Calculated properties

Q: What does CHGNet 0.3.0+D3(BJ) (machine-learned potential) give for perovskite BaZrS3 in Pnma (+3% biaxial strain in the (010) plane, other dimensions held)?
A: The E(ε) − E(0) is 17.75 meV per atom and the mean in-plane stress σ_∥ (positive = tensile) is 3.604 GPa.

Task: estimate the r²SCAN result for bcc lead.
Answer: volume per atom 30.7 Å³/atom
In the lab, Pb (Fm-3m) shows a volume of 30.33 Å³/atom (diffraction).

Q: What does GGA-PBEsol give for W2MoO9 in Cmmm (+2% biaxial strain in the (010) plane)?
A: The lattice constant a is 7.541 Å, the b is 12.69 Å, the unit-cell edge length c is 3.872 Å, the density is 5.444 g/cc, the average nearest-neighbor distance is 1.913 Å and the shortest W–X distance (X in the first shell) is 1.900 Å.

Task: estimate the GGA-PBE result for Sr2TiSnO6 in I4/m (at 8 GPa) (remark: without LO-TO splitting).
Answer: highest optical phonon frequency at Γ 805 cm-1